Simulation summary

Compound; Space group; System; observed; Method; Remark; net magnetic moment μ [μ_B/atom]
cubic perovskite BaRuO3; #221; on the lattice of SrRuO3; unstrained BaRuO3 (3C cubic perovskite, Pm-3m): saturation moment per atom = 0.16 μB; DFT (r2SCAN); -; 0.44
orthorhombic MnFePtNi; #47; +2% biaxial strain in the (100) plane, other dimensions held; -; DFT (PBEsol); not the ground state; 1.53
orthorhombic Eu2Ni2Ga; #55; -; -; PBE+U; -; 2.82
monoclinic NaTi2VF11; #12; -; -; DFT (r2SCAN); -; 0.20